Bi4As2S3 (space group P-3m1, #164)
functional: r2SCAN+rVV10
shear modulus: 20 GPa
modulus of elasticity in tension: 52 GPa

K2Mg2Si2O7 (space group P-31m, #162)
functional: r²SCAN
shear modulus: 81 GPa
modulus of elasticity in tension: 199 GPa

Hf2CN (space group P4/mmm)
functional: r²SCAN
shear modulus: 205 GPa
modulus of elasticity in tension: 490 GPa

luberoite (Pt5Se4)
functional: r²SCAN
shear modulus: 54 GPa
modulus of elasticity in tension: 144 GPa

Cd2ZnTe2Se (space group P3m1)
functional: r2SCAN+rVV10
shear modulus: 16 GPa
modulus of elasticity in tension: 44 GPa

Mg4CdS5 (space group R3m, #160)
functional: r2SCAN+rVV10
shear modulus: 19 GPa
modulus of elasticity in tension: 53 GPa

K2Te3O7 (space group P-1)
functional: r²SCAN
shear modulus: 12 GPa
modulus of elasticity in tension: 31 GPa

B3 MgO
functional: r²SCAN
shear modulus: 51 GPa
modulus of elasticity in tension: 134 GPa
experimental value: MgO (Fm-3m): Young's modulus 310 GPa (ceramic, 298 K); MgO (rock salt, Fm-3m): shear modulus 130.3 GPa (single crystal, 300 K, Brillouin light scattering with XRD)